Computed values

[HSE06@PBE] Si3N4, (0001) thin film, roughly 7 angstroms thick: computed smallest direct gap = 3.256 eV
[GGA-PBEsol] (100) Ag3Sn surface (Pmmn), t_film = 9.6 Å: mean distance to the nearest neighbour = 2.902 Å, distance between the film's outermost nuclei = 7.296 Å, shortest distance between two atoms = 2.883 Å
[GGA-PBEsol] (010) WMo2 surface (Fmmm), t_film = 11.1 Å: work function = 4.68 eV
[r²SCAN+SOC] Mo (Im-3m), (110) surface, 13.4 Å film: work function = 4.56 eV [experiment: work function = 4.95 eV ((110) face)]
[GGA-PBEsol] AuPt, (110) thin film, roughly 8 angstroms thick: lattice constant a = 3.971 Å, lattice constant b = 4.090 Å, mean distance to the nearest neighbour = 2.759 Å, height between the outermost atoms = 6.021 Å
[r²SCAN] (10-10) TiCrAlC surface (P-3m1), t_film = 7.7 Å (remark: doubtful): density of states within about 0.2 eV of the Fermi level = 0.918 states/eV per atom
[GGA-PBEsol] MoRuSi2 (Pmm2): volume = 13.7 Å³ per atom
[DFT-LDA] 4H-Ge (P6_3/mmc) (remark: doubtful: the k-points may have missed a band edge, or a crossing of bands): computed gap between filled and empty levels = 0.057 eV
[GGA-PBEsol] (110) c-BP surface, t_film = 14.4 Å: ionization potential = 5.50 eV
[GGA-PBEsol] (110) cubic AlSb surface, t_film = 8.7 Å: ionization potential = 4.89 eV [experiment: ionisation energy = 5.15 eV (single crystal, (110) face, photoelectric threshold)]
[MACE-MPA-0 (machine-learned potential)] Nb4Co4Sn3Pb (P-43m), neutral Co vacancy, pure-element reservoirs, 24-atom supercell: formation energy = 2.26 eV
[PET-OMat-S (machine-learned potential)] ordered Hf0.5Zr0.5N (P4/mmm): elastic Debye temperature = 516.8 K